Calculated properties

Compound & Space group & System & Theory & Result & measured \\
\hline
hexagonal CuSc$_{3}$Se$_{7}$Si & P6$_{3}$ & - & HSE & calculated smallest direct gap 2.158 eV & - \\
PtSSe & P3m1 & +0.5% uniaxial strain along [11-20] & r2SCAN+D3(BJ) & energy relative to the unstrained cell 0.223 meV/atom; uniaxial stress, positive in tension 0.707 GPa & - \\
tetragonal CoCuTi & I4mm & biaxial ε$_{∥}$ = +0.8%, (001) plane & PBEsol+DMFT & largest lasting moment of a d shell in the paramagnet 0.377 μB; largest instantaneous moment of a d shell 1.619 μB; mass enhancement of the quasiparticles 1.490 & - \\
orthorhombic AuCsTe & Cmcm & - & N12 & volume 44.0 Å³/atom & AuCsTe (Pmma): volume 39.55 Å³/atom (diffraction) \\
rhombohedral BiCrF$_{6}$ & R$\bar{3}$ & - & PBEsol+SOC & net magnetic moment 0.37 μB/atom & - \\
trigonal I$_{6}$MgNaSc & P312 & - & GGA-PBEsol & elastic constant C33 19.88 GPa; elastic constant C44 6.16 GPa; Poisson's ratio (Hill average) 0.297; longitudinal speed of sound in a polycrystal 2.447 km/s; transverse speed of sound in a polycrystal 1.315 km/s; elastic Debye temperature 132.3 K & - \\
tetragonal AlCo$_{2}$GaHf$_{2}$Ir$_{2}$ & P$\bar{4}$m2 & - & PET-OMat-S (machine-learned potential) & shear modulus (Hill average) 59.76 GPa; Young's modulus (Hill average) 162.1 GPa; elastic constant C11 287.0 GPa; elastic constant C12 110.3 GPa; elastic constant C13 165.8 GPa; elastic constant C33 234.1 GPa & - \\
rhombohedral Pb$_{2}$S$_{7}$Zn$_{5}$ & R3m & - & r²SCAN & mean electron effective mass 1.05 m_e & - \\